First-principles data

Mo3Ni2O8 (P6_3mc) by PBE+U → spin moment of Ni 1.71 μB [experiment: ordered moment 1.1 μB (hexagonal, polar honeycomb M2Mo3O8 type, single crystal, for Ni, 2 K, single-crystal neutron diffraction)]
LiNiPO4 (Pnma) by LDA → spin moment of Ni 1.45 μB [experiment: ordered moment 2.2 μB (for Ni, give or take 0.2, at 5 K, by neutron diffraction, on a single crystal)]
Ni2P (P-62m) by optB88-vdW → spin moment of Ni 0.00 μB
Ba3NiSb2O9 (P63mc) by revPBE+D3 → spin moment of Ni 1.48 μB
GaMnNi2 (Fm-3m) by PBE+D3 → spin moment of Ni 0.38 μB, spin moment of Mn 3.25 μB [experiment: ordered moment 0.24 μB (L2_1, for Ni, extrapolated to 0 K, polarised neutron scattering), ordered moment 3.84 μB (L2_1 austenite, for Mn, neutron diffraction)]
gaspéite (CNiO3) by r2SCAN+rVV10 → spin moment of Ni 1.66 μB [experiment: ordered moment 1.9 μB (for Ni, at 4.5 K, by neutron diffraction, on a powder)]
perovskite F3KNi (Pm-3m) by MS2 → spin moment of Ni 1.66 μB [experiment: ordered moment 2.2 μB (cubic, for Ni, 4.2 K)]
O'3-NaNiO2 (C2/m) by RPBE → spin moment of Ni 0.72 μB [experiment: ordered moment 1 μB (monoclinic Jahn-Teller distorted layered structure, powder, for Ni, neutron diffraction)]
rutile F2Ni (P4_2/mnm) by HSEsol → spin moment of Ni 1.75 μB [experiment: ordered moment 2 μB (tetragonal, for Ni, 23 K)]
NiPS3 (C2/m) by r2SCAN+D4 → spin moment of Ni 1.39 μB [experiment: ordered moment 1.05 μB (for Ni, by neutron diffraction)]
InMnNi2 (Fm-3m) by RPBE → spin moment of Ni 0.35 μB, spin moment of Mn 3.65 μB [experiment: ordered moment 0.34 μB (for Ni, 15 K, XMCD), ordered moment 3.7 μB (for Mn, 15 K, XMCD)]
CaCu5-type LaNi5 by LDA → spin moment of Ni 0.08 μB
infinite-layer LaNiO2 by r2SCAN+U → spin moment of Ni 1.07 μB
ilmenite NiTiO3 (R-3) by LAK → spin moment of Ni 1.68 μB [experiment: ordered moment 2.25 μB (powder, for Ni, neutron diffraction)]
γ′-AlNi3 (Pm-3m) by HSE → spin moment of Ni 0.57 μB [experiment: ordered moment 0.075 μB (cubic Cu3Au type (L1_2), for Ni, magnetisation)]
alpha-NiS by HSEsol → spin moment of Ni 1.41 μB [experiment: ordered moment 1.5 μB (for Ni, just below the first-order magnetic transition)]